DFT results

Within PET-OMAD-S (machine-learned potential), ZnSiN$_2$ (P$\bar{6}$m2) (remark: doubtful: it includes the strain energy of another functional's geometry) is found to have a formation energy per atom of 0.3 eV/atom.

Within Stillinger-Weber (force field), ordered Cd$_{0.5}$Zn$_{0.5}$Se$_{0.5}$Te$_{0.5}$ (P3m1) (+0.8% axial strain in the [11$\bar{2}$0] direction) (remark: without LO-TO splitting) is found to have a top zone-centre optical mode of 297 cm⁻¹.

SnPbS$_2$ (R$\bar{3}$m) was studied in DFT (PBEsol), where its volume per atom equals 25 Å3/atom.

Within DFT (PBEsol), NbP (P$\bar{6}$m2) ((0001) in-plane biaxial strain of +0.5%) is found to have a theoretical band gap of 0.0 eV. Measurements on unstrained NbP (non-centrosymmetric tetragonal, I41md) find a band gap of 0 eV (metallic, no gap).